Simulation summary

SevenNet-0 (machine-learned potential) run on Cu6MoO8 in Pm-3, -3.6% uniaxial strain along [110] finished: cell volume per atom = 11.3 Å3/atom
MN12-SX run on Pt3Al in Pm-3m finished: calculated VBM–CBM gap = 0.00 eV
PBEsol run on GeTi3O8 in P2/m finished: CBM effective mass = 0.78 m_0
MS2 run on FeCoPtPd in Pmmm, on the lattice of FeCoPtNi finished: electronic DOS in a window of about ±0.2 eV centered on the Fermi energy = 0.402 states/eV per atom, mean Fermi velocity ⟨vF⟩ = 5.697 10⁵ m/s, near-EF spin polarization = -18.13 %, largest atomic spin magnetic moment = 3.022 Bohr magnetons
PBEsol run on Sr2ZnF6 in I4/mmm finished: CBM effective mass = 0.53 m_0
MACE-MPA-0 (machine-learned potential) run on VFeGaC in P63mc (remark: without LO-TO splitting) finished: highest Γ-point phonon frequency = 480 cm-1
SevenNet-l3i5+D3(BJ) (machine-learned potential) run on Ba2SiSSe3 in P21/m finished: bulk elastic modulus = 31 GPa
r2SCAN run on yttrium disilicide (YSi2) in C2/c, on the lattice of NpSi2 finished: calculated VBM–CBM gap = 0.00 eV [experiment: unstrained YSi2 (phase not stated): band gap = 0 eV (metallic, no gap)]
r2SCAN run on RbAlP in C2/m, +1.6% uniaxial strain along [010] finished: CBM effective mass = 0.48 m_0
r2SCAN run on Ta4Nb5 in I4/mmm finished: bulk elastic modulus = 187 GPa
rev-vdW-DF2 run on molybdenum oxydibromide (MoOBr2) in C2/m, at 4 GPa finished: calculated VBM–CBM gap = 0.00 eV
HSE06+D3(BJ) run on C6H15Cl3CuN2O in Pna2_1, at 1 GPa finished: calculated VBM–CBM gap = 3.26 eV
N12 run on YPo in P63/mmc finished: ΔEf = -0.82 eV atom⁻¹
PBEsol run on Ta7Cu6 in R-3m, +1.5% biaxial strain in the (0001) plane finished: electronic DOS in a window of about ±0.4 eV centered on the Fermi energy = 0.779 states/eV per atom, energy difference ΔE with respect to the unstrained lattice = 7.138 meV/atom, half-trace of the in-plane stress tensor (compression negative) = 5.303 GPa
PBEsol+SOC run on CaFe2Si2 in I4/mmm, -1% uniaxial strain along [001] finished: electronic DOS in a window of about ±0.2 eV centered on the Fermi energy = 0.875 states/eV per atom, largest atomic spin magnetic moment = 0.645 Bohr magnetons, maximum magnitude of the site-projected orbital moment = 0.018 Bohr magnetons
QSGW run on delafossite YCuO2 in R-3m, -1.2% biaxial strain in the (10-10) plane finished: calculated minimum direct band gap = 5.484 eV
r2SCAN run on KInCl3 in R-3 finished: Debye temperature (elastic) = 147.6 K
PBEsol run on TiTaIrRu5 in Pmm2 finished: cell volume per atom = 14.1 Å3/atom
HSE06 run on K3Ag2AuAs2 in P2/c finished: total-energy difference E − E(ordered C2/m) = 0.421 meV/atom
r2SCAN run on NbIrGa5 in P4/mmm, at 10 GPa finished: a-axis lattice constant = 4.110 Å, lattice parameter c = 6.363 Å, mass per unit volume = 9.791 g/cc, mean nearest-neighbour distance = 2.548 Å, shortest bond length from Ga to its first coordination sphere = 2.472 Å, longest Ga bond length in the first coordination shell = 2.906 Å
HSE06 run on Rb2CaPbBr6 in Fm-3m, on the lattice of Cs2CaPbBr6 finished: calculated VBM–CBM gap = 4.64 eV
PET-OMat-S+D3(BJ) (machine-learned potential) run on SbPOCl8 in Pnma, at 1.5 GPa finished: cell volume per atom = 23.9 Å3/atom [experiment: SbPOCl8 (Pnma) at ambient pressure: volume = 26.86 Å³/atom (diffraction)]
PBEsol run on Rh4BiP3S4 in P1, P1 order with 42% unlike pairs finished: CBM effective mass = 1.69 m_0
PBEsol run on Co4CuIn in F-43m, spins tetrahedral finished: largest atomic spin magnetic moment = 0.696 Bohr magnetons, energy referenced to the solution from a parallel initial spin alignment = 102.6 meV per Co atom